[PET-OMat-S+D3(BJ) (machine-learned potential)] trigonal In4Al3GaS2Se6 in P3m1: VRH shear modulus G = 18.04 GPa, VRH Young's modulus = 45.70 GPa, c11 = 81.72 GPa, c12 = 25.75 GPa, c13 = 13.47 GPa, c33 = 43.36 GPa
[DFT-PBE] InGaSb2 in P3m1 (remark: doubtful): VRH shear modulus G = 22.42 GPa, VRH Young's modulus = 56.57 GPa, c11 = 71.34 GPa, c12 = 26.06 GPa, c13 = 18.55 GPa, c33 = 87.02 GPa
[MACE-MPA-0 (machine-learned potential)] IrPd2Ni5Si8 in Pm: VRH shear modulus G = 68.67 GPa, VRH Young's modulus = 180.3 GPa
[SevenNet-l3i5 (machine-learned potential)] rock-salt NaCl in Fm-3m: VRH shear modulus G = 13.83 GPa, VRH Young's modulus = 34.96 GPa, c11 = 46.40 GPa, c12 = 13.91 GPa, c44 = 12.41 GPa, Poisson's ratio (Hill) = 0.265 [observed: shear modulus = 14.7 GPa (295 K, Voigt-Reuss-Hill average of measured elastic constants), Young's modulus = 40 GPa (rock salt), C11 = 48.5 GPa (rocksalt), C12 = 12.6 GPa (single crystal), C44 = 12.8 GPa (293 K), Poisson's ratio = 0.26 (rocksalt)]
[PET-OMAD-S (machine-learned potential)] ScAlN2 in P4/mmm: VRH shear modulus G = 173.6 GPa, VRH Young's modulus = 406.8 GPa, excess enthalpy over a mechanical mixture of Fm-3m ScN and Fm-3m AlN = 186.7 meV/atom, Poisson's ratio (Hill) = 0.172, isotropic aggregate VP = 10.23 km s⁻¹, polycrystalline transverse sound velocity = 6.440 km s⁻¹
[SevenNet-l3i5 (machine-learned potential)] triclinic NbWMo2Ge4Si4 in P1: VRH shear modulus G = 94.97 GPa, VRH Young's modulus = 245.3 GPa, maximum phonon frequency at Γ (simulation cell) = 413.4 1/cm, excess enthalpy over a mechanical mixture of Cm WMoGe2Si2 and Cm NbMoGe2Si2 = -1.768 meV/atom
[PET-OMat-S (machine-learned potential)] monoclinic Ni3P2Cl2 in C2/m: VRH shear modulus G = 30.98 GPa, VRH Young's modulus = 82.92 GPa, Poisson's ratio (Hill) = 0.338, isotropic aggregate VP = 5.117 km s⁻¹, polycrystalline transverse sound velocity = 2.530 km s⁻¹, θD from the mean sound velocity = 341.8 K
[PET-OMat-S (machine-learned potential)] orthorhombic TiTaMo2Si8 in C222: VRH shear modulus G = 121.0 GPa, VRH Young's modulus = 296.9 GPa, Poisson's ratio (Hill) = 0.227